* CrWB2 (Amm2): PBEsol density of states within about 0.2 eV of the Fermi level 0.566 states/eV per atom, mean Fermi velocity 4.191 10⁵ m/s
* HfTaNb2C4 (hafnium tantalum niobium carbide) (C2/m), (001) in-plane biaxial strain of -1%: PBEsol longest distance from Nb to its first shell of neighbours 2.256 Å, strain normal to the (001) plane 0.533 %
* ordered Si0.5Ge0.25Sn0.25 (R3m), under uniaxial strain of +2.4% in the [1-100] direction: rVV10 volume 26 Å³/atom
* Mn3Ge (P63/mmc): AM05 density of states within about 0.2 eV of the Fermi level 1.371 states/eV per atom, spin polarisation near the Fermi level 54.35 %, largest spin moment on one atom 1.356 μB; vs measured: ordered moment 2.5 μB (for Mn, roughly, at 100 K, by neutron diffraction, on a powder)
* ScAlBN3 (P3m1): PET-OMAD-S (machine-learned potential) (remark: without LO-TO splitting) top optical phonon 1030 cm-1
* Ga2Al3NP4 (Cm), (100) in-plane biaxial strain of -1%: PBEsol energy relative to the unstrained cell 2.246 meV/atom, mean in-plane stress, positive in tension -1.994 GPa
* KMnZn3F9 (P-6c2): r2SCAN largest spin moment on one atom 4.630 μB
* iron(II) bromide (FeBr2), isolated sheet, in-plane strain: +4%, biaxial: HSE06 net moment 1.3 μB/atom
* ordered Ga0.5Al0.5Sb (Cm), under uniaxial strain of -0.8% in the [001] direction: LDA energy relative to the unstrained cell 0.405 meV/atom, uniaxial stress, positive in tension -0.547 GPa
* δ-MgB2H8, (100) in-plane biaxial strain of +0.5%: MACE-MPA-0 (machine-learned potential) energy relative to the unstrained cell 0.065 meV/atom, mean in-plane stress, positive in tension 0.238 GPa
* GeSi5N8 (Pm): vdW-DF-cx (remark: doubtful) mean electron mass 0.54 m_e
* KLa2TaO6 (potassium lanthanum tantalum oxide) (P2_1/c): PBE calculated smallest direct gap 4.231 eV
* CuMnSe2 (R-3m): SevenNet-0 (machine-learned potential) volume 18 Å³/atom
* Hf3Nb2Cr3N8 (hafnium niobium chromium nitride) (Pm), (100) in-plane biaxial strain of +1.5%: CHGNet 0.3.0 (machine-learned potential) energy relative to the unstrained cell 2.506 meV/atom, mean in-plane stress, positive in tension 2.415 GPa
* ScInAl2O6 (scandium indium aluminum oxide) (P-3m1): PBEsol bulk modulus 202 GPa
* Hf2Ta3NbC6 (Pm), -3% biaxial strain in the (001) plane: r2SCAN lattice constant a 5.373 Å, lattice constant b 3.102 Å, lattice constant c 7.974 Å, density 13.30 g/cm³, mean distance to the nearest neighbour 2.216 Å, shortest distance from Nb to its first shell of neighbours 2.220 Å